DFT results

## TiWSe2Te2 (P3m1)
r2SCAN+rVV10 results
calculated band-gap energy: 0.00 eV

## Cs2TaBiO6 (Fm-3m)
LDA results
calculated band-gap energy: 0.00 eV

## Ca4BiTe2Br (I4/mmm)
evGW0@PBEsol results
calculated band-gap energy: 2.28 eV

## YInOSe2 (P4/nmm)
HSE06 results
calculated band-gap energy: 1.65 eV

## Cd2ZnSe3 (I-4m2), at 6 GPa
LDA results
calculated band-gap energy: 0.68 eV
experiment: Cd2ZnSe3 (alloy, P63mc) at ambient pressure: band gap 1.99 eV (295 K, photoluminescence)

## InGa4As2Sb3 (Imm2)
HISS results
calculated band-gap energy: 0.84 eV

## Al2SSe2 (I41md)
B3LYP results
calculated band-gap energy: 4.03 eV

## Mg3TaN3 (Cmcm)
HSE12s results
calculated band-gap energy: 0.17 eV

## Zn3PtSn8 (Pm-3m)
vdW-DF3-opt1 results
calculated band-gap energy: 0.00 eV

## La3Al4Ge2 (P-62m)
LAK results
calculated band-gap energy: 0.00 eV

## LaHfCu2 (P4/mmm), on the lattice of LaHfRh2
r2SCAN results
calculated band-gap energy: 0.00 eV

## TiNi2 (Cmcm), +2% uniaxial strain along [010]
HISS results
calculated band-gap energy: 0.00 eV

## LiNbO3-type ZnGeO3 (R3c)
WC results
calculated band-gap energy: 1.75 eV

## Ti3SO5 (P31m)
LDA results
calculated band-gap energy: 1.98 eV

## Ni2InAuSn2 (P-4m2), on the lattice of Cu2InAuSn2
r2SCAN+rVV10 results
calculated band-gap energy: 0.00 eV

## TiVMoRu (F-43m)
SCAN results
calculated band-gap energy: 0.00 eV